Calculated properties

PET-MAD-S 1.6+D3(BJ) (machine-learned potential) run on In4Se3S (P3m1) (remark: without LO-TO splitting) finished: top zone-centre optical mode = 273 1/cm
PBE+D3 run on copper indium sulfide (R3m) (remark: doubtful: the gap is so narrow that the bands may be crossed or inverted) finished: computed E_gap = 0.03 eV [measured: CuInS2 (chalcopyrite, I-42d): band gap = 1.5 eV (298 K)]
PBE+U run on GdPdPb2 (Cmcm) finished: unit cell dimension a = 4.255 Å, lattice parameter b = 19.45 Å, cell length c = 10.15 Å
GFN1-xTB (tight binding) run on InAl2PAs2 (Imm2), +2.4% (010) biaxial strain finished: atomic volume = 23.5 Å3/atom
MACE-MPA-0 (machine-learned potential) run on Ti3Ta3Al2C4 (P-3m1) finished: modulus of rigidity (Hill average) = 128.6 GPa, Young's modulus E in the Hill approximation = 316.1 GPa, elastic constant C11 = 386.8 GPa, elastic constant C12 = 116.5 GPa, elastic constant C13 = 108.0 GPa, elastic constant C33 = 318.9 GPa
rev-vdW-DF2 run on SnGeS2 (P1) (remark: doubtful) finished: m_e* = 0.32 mₑ
DFT (PBEsol) run on CoFe (R-3m), uniaxial strain ε = -0.75% along [0001] finished: computed E_gap = 0.00 eV [measured: unstrained CoFe (phase not stated): band gap = 0 eV (metallic, no gap)]
HSE06@PBE run on ZrPI, sheet, +3% biaxial strain in its plane (remark: doubtful) finished: conduction band minimum below the vacuum level = 4.25 eV
HSE03 run on Zn2SSe (R3m) finished: computed E_gap = 2.45 eV
DFT (PBEsol) run on MgCd2HgTe4 (Pm), uniaxial strain ε = -2.25% along [010] finished: atomic volume = 33.8 Å3/atom
revPBE run on SnGeO4 (I41/a) finished: atomic volume = 11.2 Å3/atom
PET-OMat-S (machine-learned potential) run on HfNiSi2 (Pmn21), +2.25% (001) biaxial strain finished: strain-induced change in total energy = 10.13 meV atom⁻¹, avg. in-plane stress (+ = tension) = 4.777 GPa
BLYP+D3 run on Ga3AlAs4 (Pm), -2% biaxial strain in the (001) plane finished: computed E_gap = 0.76 eV [measured: Ga0.75Al0.25As (alloy, F-43m): band gap = 1.81 eV (film, 300 K, direct, reflectivity)]
DFT-LDA run on Mn2Co4SnSb (R-3m) finished: ρ = 9.724 g/cc, ⟨d_NN⟩ = 2.518 Å, unit cell dimension a = 4.137 Å, cell length c = 20.26 Å, ⟨d_NN⟩ (Sn site, 8-fold coordination) = 2.546 Å
DFT (PBEsol) run on GaSc3AlN5 (Cm) finished: enthalpy of formation = -1.50 eV per atom
r2SCAN meta-GGA run on W2Mo2GeSi7 (P4mm), -1.2% (001) biaxial strain finished: perpendicular strain ε_⊥ along the (001) normal = 0.453 %
DFT (PBEsol) run on Fe9CoPtPd (Pm), -0.8% uniaxial strain along [001] finished: atomic volume = 12.0 Å3/atom
DFT (PBE) run on antifluorite lithium selenide, +1% (110) biaxial strain finished: computed smallest valence-to-conduction band gap at the same k-point = 3.286 eV
HSE06@PBE run on Sn3Ge3N8 (P-6) finished: computed E_gap = 1.72 eV
HSE06@PBE run on W3MoS8 (P-6m2), at p = 2 GPa finished: computed E_gap = 1.16 eV [measured: Mo0.25W0.75S2 (alloy, P63/mmc): optical gap = 1.9 eV (1 layer, reflectance contrast at room temperature)]
DFT (PBE) run on hexagonal potassium bismuthide (P63/mmc) finished: incompressibility = 10 GPa
PET-MAD-S 1.6 (machine-learned potential) run on MgAl2O4 (R3m), -1% biaxial strain in the (0001) plane finished: atomic volume = 9.2 Å3/atom [measured: unstrained MgAl2O4 (Fd-3m): volume = 9.42 Å³/atom (diffraction)]
DFT (PBE) run on Sr2LaTaP4 (C2/m) finished: computed E_gap = 0.00 eV
DFT (PBE) run on NbCu2 (P6422), at p = 3 GPa finished: unit cell dimension a = 4.585 Å, cell length c = 6.981 Å, ρ = 8.625 g/cc, ⟨d_NN⟩ = 2.580 Å, shortest Nb–neighbor distance in the first coordination shell = 2.625 Å, maximum first-shell bond length around niobium = 2.692 Å
DFT-LDA run on InGa3O6 (Cm) finished: enthalpy of formation = -2.06 eV per atom
HSE06@PBE run on SeI2 (P42/mnm) finished: computed smallest valence-to-conduction band gap at the same k-point = 1.741 eV
r2SCAN meta-GGA run on Sr2ScNbO6 (P4/mmm) finished: enthalpy of formation = -3.36 eV per atom
revTPSS run on SiGeO4 (I41md) (remark: doubtful: it includes the strain energy of another functional's geometry) finished: enthalpy of formation = -2.22 eV per atom
GW (G0W0 from PBE) run on HfNiSi (F-43m) finished: computed smallest valence-to-conduction band gap at the same k-point = 1.847 eV
PET-OMat-S (machine-learned potential) run on CsCl-type MnPd, uniaxial strain ε = +1% along [001] finished: strain-induced change in total energy = 0.013 meV atom⁻¹, axial stress under uniaxial loading (tensile positive) = -0.042 GPa
rigid-ion Morse (force field) run on Mg2TiSiO6 (R3), uniaxial strain ε = -1% along [1-100] finished: atomic volume = 9.9 Å3/atom
DFT (PBEsol) run on Pb2SeSO6 (Pm), -2% (010) biaxial strain finished: strain-induced change in total energy = 4.534 meV atom⁻¹, avg. in-plane stress (+ = tension) = -2.394 GPa